First-principles data

crystal & space group & experiment & method & calculated min. direct gap [eV] \\
\hline
ZnWO4 & P2/c & - & vdW-DF-cx & 2.804 \\
PbBr2 & P63mc & PbBr2 (Pnma): optical gap = 3.93 eV (8 K, two-photon excitation spectroscopy) & rev-vdW-DF2 & 2.451 \\
Al2GaP2As & P3m1 & - & DFT (PBEsol) & 1.628 \\
Hf2TiS6 & No. 12 & - & PBE+D3(BJ) & 0.445 \\